First-principles data

crystal & space group & system & functional & remark & volume [Å³/atom] & experiment \\
\hline
SrO$_2$ & Cmcm, No. 63 & - & MACE-MPA-0 (machine-learned potential) & doubtful: it relaxed to a cell whose proportions differ from the given one's by over 8% & 17.5 & SrO2 (I4/mmm): volume 13.76 Å³/atom (diffraction) \\
Ge$_2$NiCl$_6$ & P$\bar{3}$, No. 147 & - & r2SCAN+rVV10 & - & 24.2 & - \\
AlBN$_2$ & R3m, No. 160 & under 1.5 GPa & DFT-LDA & - & 8.0 & - \\
Al$_2$In$_2$N$_2$PAs & P1, No. 1 & - & r2SCANh & - & 17.4 & - \\
Sr3AsCl3 & Pm-3m & - & r2SCAN+D3(BJ) & - & 31.8 & - \\
Mg$_3$NSb & Pm$\bar{3}$m, No. 221 & under 4 GPa & PBEsol+D3(BJ) & - & 15.0 & - \\
NbSnS$_2$Se$_2$ & P$\bar{3}$m1, No. 164 & ε$_{biax}$ = -2.4% in the (0001) plane & DFT-LDA & - & 20.4 & - \\
ordered Cd$_{0.75}$Hg$_{0.25}$S$_{0.25}$Se$_{0.75}$ & Amm2, No. 38 & - & GGA-PBEsol & - & 27.4 & - \\
TiVMoPt & F$\bar{4}$3m, No. 216 & - & SCAN & - & 14.5 & - \\
Nb$_2$GaC MAX phase & P6$_3$/mmc, No. 194 & ε$_{biax}$ = +0.75% in the (0001) plane & GGA-PBEsol & - & 14.3 & - \\
LaAlF$_6$ & Fm$\bar{3}$m, No. 225 & - & PET-MAD-S 1.6 (machine-learned potential) & - & 17.9 & - \\
CrVO4-type GaPO4 & Cmcm & - & r²SCAN & - & 10.3 & GaPO4 (P3121): volume 12.74 Å³/atom (293 K, diffraction) \\